First-principles data

crystal, space group, case, method, remark, result, lab value
zinc blende MgSe, -, +1.5% biaxial strain in the (111) plane, QSGW, -, computed minimum direct energy gap 4.791 eV, "unstrained MgSe (zinc blende, F-43m): band gap = 4.05 eV (300 K)"
Ru5Pt, P-62m, -, r²SCAN, -, cell volume per atom 13.8 Å³/atom, -
rhombohedral Na2PbSnCl6 (sodium lead tin chloride), "R3, #146", -, MACE-MPA-0 (machine-learned potential), -, cell volume per atom 29.8 Å³/atom, -
tetragonal Zn2SnGeN4, "I-4, #82", -, r²SCAN, -, E_form -0.20 eV atom⁻¹, -
rhombohedral BaTiO3, -, -2.4% uniaxial strain along [1-100], GGA-PBEsol, -, lowest zone-centre optic mode frequency (negative when imaginary) 154.7 cm^-1; directionally averaged lattice thermal conductivity κL at room temperature 6.842 W m-1 K-1; κph(300 K) perpendicular to the c axis 7.221 W m-1 K-1; average lattice thermal conductivity of the isotopically pure crystal at room temperature 6.873 W m-1 K-1, "unstrained BaTiO3 (P4mm): thermal conductivity = 6.2 W/(m K) (300 K), thermal conductivity = 5.5 W/(m K) (in the basal plane, 300 K, steady state)"
tetragonal intermetallic La2CaAl, "P4/mmm, #123", -, GGA-PBEsol, doubtful: it relaxed to a cell whose proportions differ from the given one's by over 8%, "single-crystal elastic constant C44 19.72 GPa; basal-plane Drude plasma energy ħω_p 3.164 eV; bulk resistivity × MFP, directional mean 14.62 10⁻¹⁶ Ω m²; ρλ perpendicular to the c-axis 16.17 10⁻¹⁶ Ω m²; ρ × λ parallel to the c axis 12.26 10⁻¹⁶ Ω m²", -
tetragonal LaPdGe2Sn, "I4mm, #107", -, r²SCAN, -, mass density 7.636 g/cm^3; avg. NN distance rNN 2.708 angstrom; a-axis length 4.686 angstrom; c-axis lattice parameter 10.09 angstrom; average Pd-site bond length (5 nearest neighbors) 2.530 angstrom, -
tetragonal intermetallic MgMoIr2, "P4/mmm, #123", -, BLYP, -, E_form -0.44 eV atom⁻¹, -